Computed values

In<sub>4</sub>N<sub>3</sub>As in Amm2, No. 38 / LAK / mean density of states in a window of roughly ±0.2 eV centred on E<sub>F</sub>: 0.104 states/eV per atom
CrCsOF<sub>3</sub> in Pbam, No. 55 / PBE+U / unit-cell parameter a: 9.248 Å / cell length b: 11.73 Å / c-axis lattice parameter: 3.963 Å
VMoN2 in P63/mmc, +1.6% biaxial strain in the (0001) plane, other dimensions held / PBE / mean nearest-neighbor separation: 2.117 Å / shortest bond length from V to its first coordination sphere: 2.089 Å / distance from V to its farthest first-shell neighbor: 2.089 Å
GeSiCSn in Pmm2, No. 25 / PBE / mean density of states in a window of roughly ±0.2 eV centred on E<sub>F</sub>: 0.369 states/eV per atom / Fermi velocity averaged over the Fermi surface: 7.178 10⁵ m/s
WHfC<sub>2</sub> in P4/mmm, No. 123 / PBE / V/N: 11.3 Å3/atom
AgZr2 in I4/mmm / LDA / lowest optical phonon frequency at Γ (imaginary shown as negative): 122.5 cm-1
6H-ZnSe in P6<sub>3</sub>mc, No. 186, relaxed from P63mc / rSCAN / V/N: 22.7 Å3/atom [measured: ZnSe (F-43m): volume 22.55 Å³/atom (diffraction)]
AgScRb<sub>2</sub>Cl<sub>6</sub> in P4/mmm, No. 123, +3% [110] uniaxial strain / SevenNet-l3i5 (machine-learned potential) / ΔE vs. the undeformed cell: 1.763 meV atom⁻¹ / σ (uniaxial, tension positive): 0.614 GPa
Al<sub>2</sub>NP in P3m1, No. 156 / r2SCAN+D3(BJ) / volumetric mass density: 3.001 g/cc / mean nearest-neighbor separation: 2.105 Å / unit-cell parameter a: 3.326 Å / c-axis lattice parameter: 17.15 Å / avg. 1NN shell distance (Al site): 2.134 Å
Hf<sub>2</sub>GeSiO<sub>8</sub> in I-4, No. 82 / PBE / calculated bandgap energy: 4.56 eV
NbHfPb<sub>2</sub>O<sub>6</sub> in P4/mmm, No. 123 / PBEsol / V/N: 13.5 Å3/atom
Al<sub>10</sub>CoW in R-3, No. 148 / EAM (force field) / Voigt–Reuss–Hill shear modulus: 30.10 GPa / Hill-averaged Young's modulus: 81.18 GPa / elastic stiffness c11: 147.3 GPa / elastic stiffness c12: 79.40 GPa / elastic stiffness c13: 58.52 GPa / elastic stiffness c33: 124.8 GPa
pyrophanite (TiMnO<sub>3</sub>) in R-3, No. 148, ε = +2% along [0001], all other strain components zero / PBEsol / calculated lowest direct bandgap: 1.306 eV
VNb<sub>3</sub>TaN<sub>5</sub> in Cm, No. 8, (001)-plane biaxial strain: -1.2% / PBEsol / mean density of states in a window of roughly ±0.2 eV centred on E<sub>F</sub>: 0.131 states/eV per atom / ΔE vs. the undeformed cell: 7.021 meV atom⁻¹ / ⟨σ<sub>∥</sub>⟩ (tension positive): -9.124 GPa
NbLa<sub>3</sub>O<sub>7</sub> in Cmcm, No. 63 / LDA (remark: doubtful) / effective mass of electrons: 1.47 m₀
Co<sub>7</sub>MgO<sub>8</sub> in Cm, No. 8 / PBE+U / formation energy per atom: -1.51 eV atom⁻¹
ordered NiGe<sub>0.25</sub>Si<sub>0.75</sub> in R3, No. 146, (10-10)-plane biaxial strain: -3% / r2SCAN+rVV10 / mean density of states in a window of roughly ±0.2 eV centred on E<sub>F</sub>: 0.342 states/eV per atom
wurtzite AlP, +2% [1-100] uniaxial strain / GW (G₀W₀@PBE) / calculated lowest direct bandgap: 3.035 eV [measured: unstrained AlP (zincblende, F-43m): smallest direct gap 3.58 eV (300 K)]
In<sub>7</sub>P<sub>6</sub>As in Imm2, No. 44, -0.5% [001] uniaxial strain / PET-OMat-S (machine-learned potential) / ΔE vs. the undeformed cell: 0.104 meV atom⁻¹ / σ (uniaxial, tension positive): -0.254 GPa
ReNi<sub>2</sub>FeO<sub>6</sub> in R3, No. 146 / PBE+U / magnetic moment per atom: 0.30 μ_B/atom
ordered InTe<sub>0.5</sub>Se<sub>0.5</sub>, nanosheet, uniaxially strained in-plane by -1%, normal to a shortest lattice vector / r²SCAN (remark: doubtful) / EA: 4.04 eV
VHf in P-6m2, No. 187 / PBEsol / V/N: 17.9 Å3/atom
PbSrCl<sub>4</sub> in R-3m, No. 166 / PBE / V/N: 29.2 Å3/atom
C15 TiCo2 in Fd-3m, -1.5% uniaxial strain along [001] / SevenNet-0 (machine-learned potential) / V/N: 12.2 Å3/atom [measured: unstrained TiCo2 (Fd-3m): volume 12.55 Å³/atom (diffraction)]